DFT results

formula & symmetry & functional & remark & formation energy [eV/atom] & measured \\
\hline
cubic perovskite LaFeO3 & - & DFT-HSE06 & - & -2.60 & LaFeO3 (Pnma): formation enthalpy -1351 kJ/mol (compiled experimental thermochemistry) \\
La2TaNb3Ru4 & C222 & DFT-PBEsol & - & -0.16 & - \\
Sr2HfZrO6 & No. 8 & DFT-r2SCAN & - & -3.51 & - \\
Zr2CoRh & No. 123 & DFT-r2SCAN & - & -0.59 & - \\
Ta2Rh & No. 140 & DFT-r2SCAN & - & -0.33 & - \\
BaMgTiSe4 & P4/nbm & PET-OMAD-S+D3(BJ) (machine-learned potential) & - & -1.30 & - \\
MgSb2O6 & No. 12 & rMS-RPBEl & - & -1.45 & MgSb2O6 (P42/mnm): formation enthalpy -1.996 eV per atom (at 298 K, from the Gibbs energy and entropy) \\
SrSn5 & No. 191 & PET-OMAD-S (machine-learned potential) & - & -0.31 & - \\
SrGaPO & P3m1 & TM & - & -1.63 & - \\
Hg2SSe & P-4m2 & DFT-PBEsol & - & -0.20 & - \\
ThOF2 & No. 59 & DFT-r2SCAN & - & -4.24 & ThOF2 (phase not stated): formation enthalpy -1665.2 kJ/mol (298 K) \\
Ta4CN3 & No. 10 & r²SCAN+SOC & - & -1.10 & - \\
Zr2Pt2GeSn & No. 160 & SevenNet-0 (machine-learned potential) & - & -0.96 & - \\
InTaO4 & No. 65 & revTPSS & - & -2.27 & - \\
Ga2Al3P3As2 & No. 44 & PET-OMat-S (machine-learned potential) & - & -0.49 & - \\
GaAlInBP4 & No. 6 & r²SCAN+D4 & doubtful: it includes the strain energy of another functional's geometry & -0.29 & - \\